Simulation summary

DFT-PBE predicts that Al1 As1 In2 P2 (Cm, no. 8) has a volume per atom of 25.3 Å^3/atom. DFT-PBEsol predicts that Br1 Cl3 Cs2 Li2 (P-4m2, no. 115) has a volume per atom of 28.8 Å^3/atom. PET-MAD-S 1.6+D3(BJ) (machine-learned potential) gives ordered InTe0.5Se0.5 (Cm, no. 8) a volume per atom of 32.3 Å^3/atom. DFT (LDA) predicts that cobalt disilicide (P-3m1, no. 164) has a volume per atom of 11.7 Å^3/atom. Measurements on CoSi2 (Fm-3m) find a volume of 12.87 Å³/atom (diffraction). MACE-MPA-0 (machine-learned potential) predicts that Au1 Ni1 Sn2 (P-3m1, no. 164) has a volume per atom of 20.4 Å^3/atom. MACE-MPA-0 (machine-learned potential) predicts that As2 Ge2 O1 (Cmc21, no. 36) has a volume per atom of 22.4 Å^3/atom. PET-OMat-S (machine-learned potential) gives aluminium antimonide (Cmcm, no. 63) a volume per atom of 24.7 Å^3/atom. As measured, AlSb (F-43m) has a volume of 28.86 Å³/atom (diffraction). PET-OMat-S (machine-learned potential) predicts that Ge2 Ir1 Ni1 Pd2 (P-4m2, no. 115) has a volume per atom of 14.9 Å^3/atom. PET-OMat-S (machine-learned potential) gives Ga3AsSb2 (P3m1) a volume per atom of 27.9 Å^3/atom. DFT (r2SCAN) gives ordered In0.8Ga0.2As (Imm2, no. 44) a volume per atom of 27.3 Å^3/atom. DFT (r2SCAN) gives Al1 In1 O3 (R3m, no. 160) a volume per atom of 10.9 Å^3/atom. PBE+D3(BJ) gives Mo2 S4 Se2 W1 (Cm, no. 8) a volume per atom of 18.1 Å^3/atom.